DFT results

PW91 run on Ba2SnTiO6 (Amm2), on the lattice of Pb2SnTiO6 finished: computed minimum direct energy gap = 2.636 eV
LDA (VWN) run on CeMg2Si2-type Pd2BaAs2 finished: computed electronic band gap = 0.00 eV; vs observed: band gap = 0 eV (a metal, no gap)
revPBE run on ZrSiC2 (P3m1) (remark: doubtful: it includes the strain energy of another functional's geometry) finished: ΔEf = -0.07 eV per atom
WC run on Ga7AlN3As5 (Cm) finished: average volume per atom = 18.3 Å³/atom
DFT-PBE run on Pb2GeSn (P3m1) finished: average volume per atom = 36.7 Å³/atom
r2SCAN+D3(BJ) run on AlB4N3As2 (Cm) finished: a = 7.973 Å, lattice parameter b = 6.997 Å, lattice parameter c = 5.021 Å, mass per unit volume = 3.267 g/cm3, mean nearest-neighbour (NN) spacing = 1.589 Å, β (conventional cell) = 108.0 deg
DFT-r2SCAN run on WMo2Si6 (C222), +2% uniaxial strain along [100] (remark: doubtful: so small a gap may close between the k-points) finished: computed electronic band gap = 0.02 eV
DFT-PBEsol run on Mn2SSe (C222) (remark: doubtful: it includes the strain energy of another functional's geometry) finished: ΔEf = -0.38 eV per atom
DFT-PBE run on HfTi2Nb2N5 (hafnium titanium niobium nitride) (R3m), uniaxial strain ε = -1% along [0001] finished: E_strain = 1.197 meV/atom, uniaxial normal stress (compression negative) = -3.523 GPa
DFT-PBEsol run on ThHf2O6 (thorium hafnium oxide) (C2/c), lattice fixed to that of ThTi2O6 finished: static dielectric constant ε0 = 19.1
GLLB-SC run on cubic aluminium arsenide, +1% equibiaxial strain in (111) finished: computed minimum direct energy gap = 2.917 eV; vs observed: unstrained AlAs (cubic, F-43m): smallest direct gap = 2.95 eV
rev-vdW-DF2 run on Nb3MoSe8 (niobium molybdenum selenide) (Pmm2) finished: mass per unit volume = 6.455 g/cm3, mean nearest-neighbour (NN) spacing = 2.582 Å, a = 3.417 Å, lattice parameter b = 12.79 Å, lattice parameter c = 5.923 Å, ⟨dNN⟩ (Nb site, 6-fold coordination) = 2.599 Å
DFT-PBEsol run on Ge3Si (Cm) finished: shortest bond length from Ge to its first coordination sphere = 2.404 Å, longest Ge bond length in the first coordination shell = 2.471 Å
SCAN run on LaMnSi2 (lanthanum manganese silicide) (Cmcm), -3% equibiaxial strain in (100) finished: computed electronic band gap = 0.00 eV
DFT-PBEsol run on Ca3SbPO8 (R3m) finished: average volume per atom = 12.9 Å³/atom
WC run on 1T-molybdenum(IV) telluride (remark: doubtful: it includes the strain energy of another functional's geometry) finished: E − E(P21/m) = 168.2 meV/atom